SevenNet-0 (machine-learned potential) predicts that InCu2Bi (Pmmn) has an average volume per atom of 20.7 Å³/atom.

PET-OMat-S (machine-learned potential) predicts that chalcopyrite AgInSe2 (I-42d) has an average volume per atom of 29.0 Å³/atom. When it is measured, the volume is 27.00 Å³/atom (diffraction).

PBEsol gives orthorhombic Lu₂MnNi₃Ge₄ (#21) an average volume per atom of 15.2 Å³/atom.

GFN1-xTB (tight binding) predicts that tetragonal Si₃Ge₂Sn (#119) has an average volume per atom of 24.1 Å³/atom.

HSE06 predicts that Tl2In3P3S3 (Pm) has an average volume per atom of 27.5 Å³/atom.

r²SCAN gives cubic V₂Rh (#227) an average volume per atom of 13.2 Å³/atom.

SOGGA predicts that orthorhombic TiWAl (#42) has an average volume per atom of 15.6 Å³/atom.

HSE06 gives monoclinic AcLuO₃ (#8) (remark: doubtful: the cell's symmetry or starting geometry may have kept it from a lower structure) an average volume per atom of 15.6 Å³/atom.